optB86b-vdW run on Tl2TeI6 (P21/c) finished: V/N = 40.0 Å³ per atom; vs experiment: volume 40.12 Å³/atom (diffraction)
hybrid DFT (HSE06) run on Tl2Hg3S4 (C2/c, no. 15) finished: V/N = 28.8 Å³ per atom; vs experiment: volume 25.07 Å³/atom (293 K, diffraction)
BLYP run on hauerite (manganese disulfide) finished: V/N = 19.5 Å³ per atom; vs experiment: volume 18.76 Å³/atom (diffraction)
DFT (PBEsol) run on vacancy-ordered double perovskite Rb2SnBr6 (Fm-3m) finished: V/N = 33.5 Å³ per atom
AM05 run on Na3WO4Cl (P4/nmm) finished: V/N = 17.1 Å³ per atom; vs experiment: volume 16.83 Å³/atom (293 K, diffraction)
PBE+D3 run on BaCuTeF (P4/nmm, no. 129) finished: V/N = 22.4 Å³ per atom
r2SCAN0 run on KLuW2O8 (C2/c) finished: V/N = 12.7 Å³ per atom; vs experiment: volume 12.85 Å³/atom (293 K, diffraction)
MS2 run on Ni2TiAl (Fm-3m) finished: V/N = 12.5 Å³ per atom
RPBE run on Rb4Ge(P2S6)2 (C2/c, no. 15) finished: V/N = 35.4 Å³ per atom; vs experiment: volume 27.35 Å³/atom (293 K, diffraction)
RPBE run on Ba4Ag3Ge20 (Pm-3n, no. 223) finished: V/N = 25.5 Å³ per atom; vs experiment: volume 23.59 Å³/atom (diffraction)
DFT (r2SCAN) run on γ′-trinickel aluminide finished: V/N = 11.0 Å³ per atom
optB86b-vdW run on orthorhombic zinc monoantimonide finished: V/N = 24.6 Å³ per atom; vs experiment: volume 24.41 Å³/atom (diffraction)